{"formula": "Ba2MgUO6", "sg": "Fm-3m", "case": "neutral H interstitial, 40-atom cell, from the pure elements", "xc": "PBEsol", "formation enthalpy [eV]": 0.49}
{"formula": "Sr2LiAgTe2F2", "sg": "No. 115", "xc": "vdW-DF-cx", "remark": "doubtful: it includes the strain energy of another functional's geometry", "ΔH_mix relative to SrLiTeF (P4/nmm) and SrAgTeF (P4/nmm) [meV per atom]": -4.411}
{"formula": "Hf2Zr2VN5", "sg": "No. 166", "case": "oxygen incorporated on the nitrogen sublattice (O(N)) (next to 3 Hf and 3 Zr), 1 out of 20", "xc": "r2SCAN", "electronic density of states near the Fermi level (within about 0.4 eV) [states/eV per atom]": 0.376, "degree of spin polarisation around EF [%]": 29.02, "net magnetic moment of the simulation cell (spin only) [μB]": 8.76, "maximum local spin moment [μB]": 1.917}
{"formula": "TiTe2", "sg": "P63mc", "case": "sheet, 1 layer", "xc": "vdW-DF-cx", "remark": "doubtful: it includes the strain energy of another functional's geometry", "enthalpy of formation [eV/atom]": -0.60}
{"formula": "YInSe3", "sg": "P3m1", "xc": "r²SCAN+D3(BJ)", "mh* (harmonic average over directions) [mₑ]": 0.563}
{"formula": "In3AlAs4", "sg": "Cm", "case": "Ti substituting for Al (site 2 of 2), 1 in 6", "xc": "LDA", "remark": "doubtful: the moment doesn't fit the electron count, so bands are partly filled on this k-mesh", "calculated HOMO-LUMO energy gap ΔEHL [eV]": 0.000}
{"formula": "InGa3P2As2", "sg": "No. 8", "case": "(010) surface plane, 6.0 Å slab", "xc": "HSE06@PBE", "calculated min. direct gap [eV]": 1.286}
{"formula": "CsAgS3", "sg": "No. 15", "case": "antimony incorporated on the sulfur sublattice (Sb(S)) (6-fold site), 1 out of 24", "xc": "OFR2", "net magnetic moment of the simulation cell (spin only) [μB]": 0.999, "maximum local spin moment [μB]": 0.245}
{"formula": "Ba2Mg4In3Ga", "sg": "No. 21", "case": "zinc incorporated on the indium sublattice (Zn(In)) (4-fold site), 1 out of 9", "xc": "PBEsol", "substitution energy E_sub [eV]": 0.48}
{"formula": "Sc2BiSbTe6", "sg": "No. 6", "case": "2D form, 2 ML", "xc": "r²SCAN+D3(BJ)", "remark": "doubtful", "electron affinity (EA) [eV]": 3.44}
{"formula": "Sn4Zn4Te7Se", "sg": "No. 8", "xc": "rev-vdW-DF2", "ΔH_mix relative to SnZnSe2 (Pmn21) and SnZnTe2 (Pmn21) [meV per atom]": 4.468}
{"formula": "CaZrSiGeO7", "sg": "No. 1", "xc": "rigid-ion Morse (force field)", "volume per atom [Å^3/atom]": 13.1}
{"formula": "TiCoPtAl", "sg": "No. 119", "xc": "PBEsol", "elastic stiffness constant C44 [GPa]": 91.52, "polycrystalline Poisson's ratio ν (Hill average)": 0.330, "isotropic aggregate VP [km s⁻¹]": 5.529, "transverse elastic wave velocity in the polycrystal [km s⁻¹]": 2.787, "θD from elastic constants [K]": 391.8}
{"formula": "NiAuAgIn2", "sg": "No. 156", "case": "neutral indium monovacancy (V(In)) (next to 3 Ag, 3 Au, 3 In and 2 Ni), 30-atom supercell, referenced to the pure elements", "xc": "PET-MAD-S 1.6 (machine-learned potential)", "formation enthalpy [eV]": 1.13}
{"formula": "Zr2PdCu3In2", "sg": "No. 115", "case": "tin incorporated on the indium sublattice (Sn(In)), 1 out of 8", "xc": "HSE06", "electronic density of states near the Fermi level (within about 0.4 eV) [states/eV per atom]": 0.215}
{"formula": "Cd3Zn2SeTe4", "sg": "Imm2", "xc": "HISS", "calculated min. direct gap [eV]": 1.890}
{"formula": "GeCu2O4", "sg": "Fddd", "xc": "BEEF-vdW", "remark": "not the ground state", "electronic density of states near the Fermi level (within about 0.4 eV) [states/eV per atom]": 0.224, "degree of spin polarisation around EF [%]": -1.59, "maximum local spin moment [μB]": 0.572, "expt.": "GeCu2O4 (I41/amd): ordered moment = 0.89 μB (for Cu, 2 K, neutron powder diffraction)"}
{"formula": "WPt3", "sg": "No. 194", "xc": "PBEsol", "reflectance (589 nm) [%]": 57.71, "index of refraction at 589 nm": 4.314, "Im(ñ) at 589 nm": 3.545, "index of refraction at 193 nm": 1.436, "Im(ñ) at 193 nm": 2.127}
{"formula": "TiV", "sg": "No. 129", "xc": "TM", "electronic density of states near the Fermi level (within about 0.2 eV) [states/eV per atom]": 1.623, "average band velocity magnitude at EF [10⁵ m/s]": 2.813}
{"formula": "Hf3Ti3C2N4", "sg": "No. 99", "case": "selenium incorporated on the nitrogen sublattice (Se(N)) (site 3 of 4), 1 out of 16", "xc": "HSE12s", "electronic density of states near the Fermi level (within about 0.4 eV) [states/eV per atom]": 0.191}
{"formula": "Zr2Co3Al", "sg": "No. 194", "case": "platinum incorporated on the cobalt sublattice (Pt(Co)), x_Pt = 16.7%", "xc": "r2SCAN", "remark": "doubtful: the average over energy may be far from the value at the Fermi level itself, and can even change the other way", "electronic density of states near the Fermi level (within about 0.4 eV) [states/eV per atom]": 0.844}
{"formula": "NaHgPO4", "sg": "Cmcm", "case": "As substituting for O (site 2 of 2), 1 in 16", "xc": "optB88-vdW", "net magnetic moment of the simulation cell (spin only) [μB]": 1, "maximum local spin moment [μB]": 0.391}
{"formula": "LaNiAu2", "sg": "Cmcm", "case": "(001) surface, 15.0 Å film", "xc": "HSE06", "calculated electronic band gap [eV]": 0.00}
{"formula": "ScAuIn", "sg": "No. 187", "case": "(11-20) surface plane, 4.7 Å slab", "xc": "LDA", "remark": "doubtful", "electronic density of states near the Fermi level (within about 0.2 eV) [states/eV per atom]": 1.340}
{"formula": "V12IrRh3", "sg": "No. 202", "xc": "mBEEF", "remark": "doubtful: it includes the strain energy of another functional's geometry", "enthalpy of formation [eV/atom]": -0.46}
{"formula": "NiSi (nickel monosilicide)", "sg": "No. 59", "case": "carbon incorporated on the silicon sublattice (C(Si)), 1 out of 16", "xc": "PET-OMAD-S (machine-learned potential)", "substitution energy E_sub [eV]": 3.71}
{"formula": "Sb6Se2Te7", "sg": "Cm", "case": "sheet, 2 layers", "xc": "LDA", "calculated min. direct gap [eV]": 0.460}
{"formula": "Ba6Pt2Au", "sg": "No. 162", "case": "(10-10) surface plane, 6.8 Å slab", "xc": "HSE06", "remark": "doubtful: it includes the strain energy of another functional's geometry", "γ_surf [J/m^2]": 0.49}
{"formula": "Mg4Sc6HfZr", "sg": "I4/mmm", "xc": "PBEsol", "electronic density of states near the Fermi level (within about 0.4 eV) [states/eV per atom]": 1.119, "GH [GPa]": 33.81, "E_VRH [GPa]": 84.70, "max. Γ phonon freq. (computed cell) [cm^-1]": 254.6, "ΔH_mix relative to Mg2Sc3Hf (P4/mmm) and Mg2Sc3Zr (P4/mmm) [meV per atom]": 0.498, "polycrystalline Poisson's ratio ν (Hill average)": 0.253}
{"formula": "ordered Cd0.625Hg0.375Te", "sg": "No. 8", "case": "aluminum incorporated on the mercury sublattice (Al(Hg)) (site 3 of 3), 1 out of 9", "xc": "r2SCAN", "lattice parameter along the a axis [Å]": 8.074, "length of lattice vector b [Å]": 4.644, "lattice parameter c [Å]": 30.25, "mean dopant-site bond length (CN = 4) [Å]": 2.663, "volume change per atom [%]": -0.064}
{"formula": "Mg2RhAu", "sg": "No. 123", "case": "(110) surface plane, 13.7 Å slab", "xc": "PBEsol", "work function [eV]": 4.38}
{"formula": "Rb2NbO3F", "sg": "No. 107", "case": "(100) surface plane, 10.0 Å slab", "xc": "r2SCAN", "electron affinity (EA) [eV]": 2.99}